Computed values

As measured, AlAs (F-43m) has a = 5.661 Å (zincblende, 298 K). AlAs (aluminum arsenide) was studied in DFT-PBE, where its lattice constant a equals 5.729 Å.
The (010) surface of AlTaN2O (Cc) (9.2 Å film) was studied in DFT-PBE, where its calculated smallest direct gap equals 1.377 eV.
CsAgO (I4/mmm, no. 139) was studied in DFT-PBEsol, where its formation energy equals -0.79 eV/atom.
the Ni2Cu3(110) surface (I4/mmm, no. 139) (film thickness 7.0 Å) was studied in DFT-PBE (remark: doubtful: it includes the strain energy of another functional's geometry), where its surface energy equals 2.10 J/m2.
Within Stillinger-Weber (force field), Cd3Zn3Se3TeS2 (Cm) is found to have a bulk modulus of 66 GPa.
Within DFT-PBEsol, the BaNi2AsP(100) surface (I4mm, no. 107) (film thickness 5.9 Å) is found to have a work function of 3.37 eV.
Within DFT-PBEsol, ordered SnPbSe0.5S1.5 (I4/mmm, no. 139) (remark: doubtful: the cell and its end members may not have kept one structure) is found to have an energy of mixing from SnPbSe2 and SnPbS2 in the P4/mmm structure of 4.288 meV/atom.
Within MACE-MPA-0 (machine-learned potential), FeNiS4 (P2/m, no. 10) (remark: without LO-TO splitting) is found to have a highest zone-center phonon frequency of 361 cm-1.
RuCu2Al6 (P-3m1, no. 164) was studied in DFT-PBE, where its lowest optical phonon at the zone centre (negative if imaginary) equals 84.65 cm⁻¹.
The neutral N interstitial (N_i) in Ba5Si3 (P4/ncc, no. 130) (periodic cell with 32 atoms) was studied in DFT-r2SCAN, where its largest shift of a host atom equals 0.493 Å.
As measured, the (110) surface of Cu (Fm-3m) has a work function of 4.48 eV (single crystal, (110) face, photoelectric yield). The (110) facet of Cu (copper) (film thickness 6.3 Å) was studied in PBEsol+D3(BJ), where its work function equals 4.44 eV.
the IrNiGeSi(100) surface (Pmn2_1, no. 31) (film thickness 7.1 Å) was studied in DFT-PBE, where its mean distance to the nearest neighbour equals 2.338 Å, its distance between the film's outermost nuclei equals 5.628 Å and its shortest distance between two atoms equals 2.257 Å.
Within DFT-PBEsol, Nb2TaCN2 (I4mm, no. 107) is found to have a density of states within about 0.4 eV of the Fermi level of 0.419 states/eV per atom.
Sb substituting for Se in PdSe2 (Pa-3) (1 in 16) was studied in DFT-r2SCAN, where its density of states within about 0.4 eV of the Fermi level equals 0.531 states/eV per atom.
Within DFT-PBE, the PdCo2(10-10) surface (P-3m1, no. 164) (film thickness 6.8 Å) is found to have a net magnetic moment of 1.31 μB/atom.
Within DFT (LDA), MnCoB4 (Pmm2, no. 25) (remark: doubtful: it includes the strain energy of another functional's geometry) is found to have a formation energy of -0.35 eV/atom.
ordered AgInSe1.5S0.5 (C2, no. 5) was studied in DFT-PBE, where its density equals 5.306 g/cm³, its mean distance to the nearest neighbour equals 2.575 Å, its lattice constant a equals 13.35 Å, its lattice constant b equals 6.149 Å, its lattice constant c equals 6.099 Å and its β of the conventional cell equals 116.7 °.
Within DFT-PBE, WTi3Se5Te3 (P3m1, no. 156) is found to have a density of states within about 0.4 eV of the Fermi level of 0.522 states/eV per atom.
A neutral Al-on-In antisite (site 1 of 4) in In4Al2PSb5 (P3m1) (36-atom cell, from the pure elements) was studied in PBE+D3(BJ) (remark: doubtful: it includes the strain energy of another functional's geometry), where its formation energy equals -0.41 eV.
NaScSTe (R3m, no. 160) was studied in DFT-PBEsol, where its mean electron effective mass equals 0.61 m_e.
In experiments on CuTlSe2 (I-42d), the volume is 24.81 Å³/atom (diffraction). CuTlSe2 (I-42d) was studied in WC, where its volume equals 26.0 Å³/atom.
Within DFT-r2SCAN, a neutral Al vacancy (3-fold site) in Al2Se3 (R3) (30-atom cell) (remark: doubtful: the moment doesn't fit the electron count, so bands are partly filled on this k-mesh) is found to have a net spin moment of the cell of 0.614 μB and a largest spin moment on one atom of 0.069 μB.
A (010) film of TiPtSi2 (approximately 11 Å thick, indexed in the ordered unit cell, with Ge on the outermost Si sites) was studied in rVV10, where its density of states within about 0.2 eV of the Fermi level equals 0.728 states/eV per atom.
Within DFT-PBEsol, a sheet of Cu2SO (remark: doubtful: the cell and its end members may not have kept one structure) is found to have an energy of mixing from CuO and CuS as such sheets of 176.5 meV/atom.
Within r²SCAN+D3(BJ), a neutral Ta vacancy (next to 3 C and 1 N) in Ta2CN (P3m1) (36-atom cell, from the pure elements) is found to have a formation energy of 3.37 eV.
Within DFT-r2SCAN, Hf2SnGeO8 (I-4m2) is found to have a volume of 12.3 Å³/atom.
A neutral O vacancy (V_O) in α-aluminum oxide (periodic cell with 40 atoms) was studied in DFT-PBE, where its mean outward shift of the defect site's first shell of neighbours equals -0.042 Å and its largest shift of a host atom equals 0.111 Å.
Within PET-OMAD-S (machine-learned potential), a neutral Sc vacancy in ScNbB2 (Pmc21) (32-atom cell, from the pure elements) is found to have a formation energy of 4.39 eV.
A sheet of CdI2-type ferrous bromide (P-3m1, no. 164) (4 layers thick) was studied in RPBE, where its net magnetic moment equals 1.33 μB/atom.
the Sc2In(11-20) surface (P6_3/mmc, no. 194) (film thickness 7.5 Å) was studied in DFT-PBEsol, where its surface energy equals 1.28 J/m2.
Within DFT-PBEsol, the In2GaN2As(11-20) surface (P3m1, no. 156) (film thickness 5.4 Å) is found to have a surface energy of 0.58 J/m2.
A neutral Al-on-Ta antisite in TaAl (P4/mmm) (32-atom cell, Ta-rich) was studied in DFT-PBEsol, where its formation energy equals 0.58 eV.